Computed values

[mBEEF] tetragonal Ti3Cu2Ga [P4/mmm]: calculated band gap E_g = 0.00 eV
[LDA] tetragonal germanium phosphide, (110) surface plane, thickness t = 10.0 Å: calculated band gap E_g = 0.00 eV; vs measured: bulk GeP (C2/m): band gap = 0.9 eV